Within r2SCAN+D3, marcasite iron ditelluride is found to have an energy of formation of -0.11 eV/atom. When it is measured, the formation enthalpy is -0.249 eV/atom (298 K).
Within r2SCAN+D4, Rb2In2(Te4O10)(TeO3)2 (P-1) is found to have an energy of formation of -1.42 eV/atom.
Within LAK, Heusler Rh$_{2}$MnGe (Fm$\bar{3}$m, no. 225) is found to have a volume of 14.4 Å³/atom.
As1 Na1 Se2 (Pbca, no. 61) was studied in OFR2, where its lattice constant a equals 5.779 Å, its lattice constant b equals 23.991 Å and its lattice constant c equals 11.769 Å. In experiments on it, a = 5.83, b = 24.27, c = 11.82 Å (diffraction, on the paper's own axes).
Within vdW-DF2, ilmenite-type magnesium metasilicate is found to have a bulk modulus of 179 GPa. As measured, MgSiO3 (R-3) has a bulk modulus of 212 GPa (ilmenite structure, 298 K, adiabatic).
Within vdW-DF2, fluorite calcium difluoride (remark: without LO-TO splitting) is found to have a top optical phonon of 315 cm-1. As measured, it has a highest zone-centre phonon of 323 cm⁻¹ (fluorite, single crystal, 300 K, Raman spectroscopy).
Within HSE, disodium peroxide (P$\bar{6}$2m, no. 189) is found to have a calculated least direct gap of 4.41 eV.
Within HSEsol, LuN (Fm-3m) is found to have an energy of formation of -2.01 eV/atom. Measurements on LuN (Fm-3m) find a formation enthalpy of -339 kJ/mol, or -1.76 eV/atom (rock salt).
natalyite (NaVSi$_{2}$O$_{6}$) was studied in rev-vdW-DF2, where its lattice constant a equals 9.749 Å, its lattice constant b equals 8.739 Å, its lattice constant c equals 5.273 Å and its cell angle β equals 106.81 degrees. Experimentally, it has a = 9.634, b = 8.741, c = 5.296 Å (on the paper's own axes).
Within r2SCAN-L, 1T-TiSe2 (P-3m1) is found to have a volume of 23.1 Å³/atom. When TiSe2 (P-3m1) is measured, the volume is 21.80 Å³/atom (diffraction).
Li$_{2}$SO$_{4}$·H$_{2}$O (P2$_{1}$, no. 4) was studied in GGA-PBE, where its lattice constant c equals 8.288 Å and its cell angle β equals 107.18 degrees. As measured, it has a = 5.448, b = 4.834, c = 8.141 Å (single crystal, 90 K, single-crystal X-ray diffraction, on the paper's own axes).
Within MS2, rock-salt PbSe (Fm-3m) is found to have a bulk modulus of 54 GPa. Experimentally, it has a bulk modulus of 54 GPa (clausthalite).
columbium was studied in LAK, where its isotropic shear modulus equals 23.9 GPa, its isotropic Young's modulus equals 68.4 GPa, its isotropic Poisson's ratio equals 0.429, its elastic constant C11 equals 226 GPa, its elastic constant C12 equals 128 GPa and its elastic constant C13 equals 128 GPa. In experiments on it, the shear modulus is 37.5 GPa (bcc), the Young's modulus is 105 GPa (bcc, 298 K), the Poisson's ratio is 0.397 (bcc, 298 K), the C11 is 245.6 GPa (single crystal, 300 K) and the C12 is 133 GPa (bcc).
Within rev-vdW-DF2, In2 Li2 S6 Si1 (Cc, no. 9) is found to have a volume of 21.9 Å³/atom. As measured, it has a volume of 21.87 Å³/atom (296 K, diffraction).
Within rev-vdW-DF2, rock-salt vanadium(III) nitride is found to have a lattice constant a of 4.099 Å. Experiment gives it a = 4.137 Å (fcc).
Within vdW-DF2, δ-molybdenum mononitride (P6$_{3}$mc, no. 186) is found to have a volume of 10.9 Å³/atom. Experimentally, MoN (P63mc) has a volume of 10.01 Å³/atom (diffraction).
Within DD-RSH-CAM with spin-orbit coupling, Ga2SnGeS6 (Fdd2) (on the r2SCAN+rVV10 structure) is found to have a calculated least direct gap of 2.63 eV.
Within BEEF-vdW, ZnAl2O4 spinel (Fd-3m) is found to have a volume of 9.8 Å³/atom. As measured, it has a volume of 9.46 Å³/atom (diffraction).
wurtzite-stannite CZSiS was studied in GGA-PBE, where its energy of formation equals -0.56 eV/atom.
lithium indium disulfide (Pna2$_{1}$, no. 33) (using the r²SCAN-relaxed structure) was studied in LC-ωPBE, where its calculated band gap equals 8.26 eV. In the lab, it shows a band gap of 3.57 eV (orthorhombic, direct).
zinc-blende BP (F-43m) was studied in GGA-PBEsol, where its isotropic shear modulus equals 163 GPa, its isotropic Young's modulus equals 371 GPa, its isotropic Poisson's ratio equals 0.136, its elastic constant C11 equals 346 GPa, its elastic constant C12 equals 81.1 GPa and its elastic constant C13 equals 81.1 GPa. Experiment gives it a shear modulus of 136 GPa, a Young's modulus of 362 GPa (polycrystal, nanoindentation), a Poisson's ratio of 0.19, a C11 of 354 GPa (single crystal, picosecond interferometry at room temperature) and a C12 of 100 GPa (293 K).
ZnSO4·7H2O (P212121) was studied in r2SCAN+D4, where its bulk modulus equals 29 GPa.
vanadyl molybdate (P4/n, no. 85) was studied in rev-vdW-DF2, where its spin moment of V equals 0.48 μB. In experiments on it, the ordered moment is 0.41 μB (for V, 2 K, neutron powder diffraction).
bismuth selenide iodide (Pnma, no. 62) (geometry: r2SCAN-rVV10) was studied in QSGW with the vertex, where its calculated band gap equals 2.43 eV. Experimentally, BiSeI (Pnma) has a band gap of 1.3 eV (experimental value quoted from Springer Materials).